Task: estimate the MACE-MPA-0 (machine-learned potential) result for InGa2AlO6 (R3) (+0.5% biaxial strain in the (0001) plane).
Answer: strain energy 0.694 meV per atom and direction-averaged in-plane stress σip (positive for tension) 2.083 GPa

Q: What does r2SCAN give for MoTiHf2N4 (P4mm) (under 3 GPa pressure)?
A: The unit cell dimension a is 3.115 Å, the lattice constant c is 8.819 Å, the mass density is 10.81 g/cm^3, the mean nearest-neighbor separation is 2.111 Å, the minimum first-shell coordination distance d_min of Hf is 2.111 Å and the largest Hf–ligand distance in the first coordination shell is 2.357 Å.

Q: What does PBEsol give for a free-standing 2D crystal of MoNbTe4?
A: The mean nearest-neighbor separation is 2.726 Å, the z_max − z_min of the atomic positions is 3.823 Å, the unit cell dimension a is 3.534 Å, the cell length b is 6.103 Å and the mean bond length between the Nb site and its 6 nearest neighbours is 2.775 Å.

In experiments on unstrained MnCuO2 (C2/m), the volume is 11.38 Å³/atom (diffraction).
Q: What does MACE-MPA-0 (machine-learned potential) give for MnCuO2 (P-1) ((001) biaxial strain, ε = +1.5%)?
A: The atomic volume is 13 Å³/atom.

Q: What does PBEsol give for Ru3Co (Imm2) (+3% uniaxial strain along [010], other dimensions held) (remark: doubtful)?
A: The net magnetic moment μ is 0.2 μ_B/atom.

Task: estimate the PBEsol result for NbMoN2 (P-6) (-1% uniaxial strain along [11-20]).
Answer: density of states within about 0.4 eV of the Fermi energy 0.526 states/eV per atom, strain energy 0.905 meV per atom and σ_uniaxial (tensile > 0) -2.456 GPa

Task: estimate the LDA result for KNaH2 (P4/mmm) (+1.5% shear strain between [110] and [001]).
Answer: computed band gap Eg 2.1 eV

Task: estimate the PBE result for SnGe3HfSiP8 (Pm).
Answer: formation energy per atom 0.1 eV per atom

Task: estimate the PBEsol result for a sheet of Bi4S3Te3 (+2.4% biaxial strain in its plane).
Answer: mean nearest-neighbor separation 2.862 Å, z_max − z_min of the atomic positions 7.583 Å, minimum first-shell coordination distance d_min of S 2.714 Å and largest S–ligand distance in the first coordination shell 3.201 Å

Q: What does PBE give for GaInS2 (P4/mmm)?
A: The formation energy per atom is -0.4 eV per atom.

Task: estimate the SevenNet-l3i5 (machine-learned potential) result for Os2ThB2 (Fddd) ((010) biaxial strain, ε = +1%).
Answer: strain energy 2.892 meV per atom and direction-averaged in-plane stress σip (positive for tension) 2.979 GPa

Task: estimate the PBEsol result for AlGaNP (Pmc21) ((001) biaxial strain, ε = -1.5%).
Answer: atomic volume 15 Å³/atom